Task: estimate the vdW-DF2 result for ilmenite NiTiO3 (space group R-3) (+2% uniaxial strain along [0001], other dimensions held).
Answer: magnetization M 0.40 Bohr magnetons per atom
In experiments on unstrained NiTiO3 (R-3), the saturation moment per atom is 0.446 μB (in a saturating field, 1.5 K, pulsed-field magnetisation).